First-principles data

With PBEsol+DMFT, we obtain for MnFe3Co2 (Cmmm) a calculated energy gap of 0.0 eV. With GGA-PBEsol, we obtain for the (001) surface of SiN2 (Pa-3) (8.9 Å film) a calculated energy gap of 3.3 eV. Calculations on a RuSbP(110) slab (Pmn2_1) (10.6 Å film) with HSEsol (remark: doubtful: the run may have ended in a false, metastable or unconverged electronic or spin state) yield a calculated energy gap of 0.0 eV. With r²SCAN+rVV10, we obtain for SiTe2 (P2_1/c) a calculated energy gap of 0.9 eV. Calculations on TlAsS2 (P-1) with HSE yield a calculated energy gap of 1.6 eV. Experimentally, TlAsS2 (lorandite, P21/c) has a band gap of 2.25 eV (single crystal, polarized optical spectroscopy). With HSE06+D3, we obtain for a 2D sheet of In2S3 (Cmc2_1) (2 layers) a calculated energy gap of 2.6 eV. Measurements on bulk In2S3 (beta, tetragonal, I41/amd) find a band gap of 2.0 eV (single crystal, optical absorption). With HSEsol, we obtain for the (010) surface of Sc6Au5Ag (Cmmm) (21.5 Å film) a calculated energy gap of 0.0 eV. Calculations on a Mg3La3AuIn2(10-10) slab (P-62m) (13.3 Å film) with HSE03 yield a calculated energy gap of 0.0 eV. With optPBE-vdW, we obtain for an Au4Cu3(100) slab (I4/mmm) (5.8 Å film) a calculated energy gap of 0.0 eV. Calculations on Ca3Ga2Ge4 (C2/m) with HISS yield a calculated energy gap of 0.0 eV. With HSE, we obtain for a Ca2YAu2AgIn3(010) slab (Amm2) (20.3 Å film) a calculated energy gap of 0.0 eV. With HISS, we obtain for a sheet of NiV2F12 (P-1) (2 layers) a calculated energy gap of 4.0 eV.